First-principles data

With EAM (force field), we obtain for fcc Ag a polycrystalline shear modulus in the Voigt-Reuss-Hill approximation of 29.89 GPa, a Hill-averaged Young's modulus of 81.84 GPa, a stiffness matrix element C11 of 124.8 GPa, a stiffness matrix element C12 of 93.85 GPa, a stiffness matrix element C44 of 46.31 GPa and a Poisson's ratio (Voigt–Reuss–Hill average) of 0.369. Measurements on it find a shear modulus of 29 GPa (fcc), a Young's modulus of 82.7 GPa (fcc), a C11 of 124 GPa (single crystal, 300 K), a C12 of 93 GPa (single crystal, 300 K), a C44 of 45.5 GPa (cubic, single crystal, 298 K, adiabatic) and a Poisson's ratio of 0.366 (300 K).